crystal & symmetry & case & functional & volume [Å³ per atom] & lab value \\
\hline
Zr-Co-Ni compound Zr$_{8}$CoNi$_{3}$ & #89 & - & r²SCAN & 18.3 & - \\
ScPO$_{4}$ & #65 & - & r²SCAN & 9.6 & ScPO4 (I41/amd): volume 10.43 Å³/atom (diffraction) \\
Al-Sc-In compound AlSc$_{2}$In & #47 & - & MACE-MPA-0 (machine-learned potential) & 21.1 & - \\
Re$_{4}$S$_{4}$Te$_{3}$Se & #160 & (0001)-plane biaxial strain: +1% & rev-vdW-DF2 & 21.4 & - \\
CuNiGe$_{3}$O$_{8}$ & #8 & (100)-plane biaxial strain: -2.25% & PBEsol & 10.0 & - \\
Mg2Y6Ga3Si & I4mm & - & PBEsol & 23.1 & - \\
lithium potassium silver oxide LiK$_{2}$AgO$_{2}$ & #139 & - & HSE06 & 19.9 & - \\
hafnium ruthenium silicide HfRu$_{2}$Si & #225 & - & LAK & 14.9 & - \\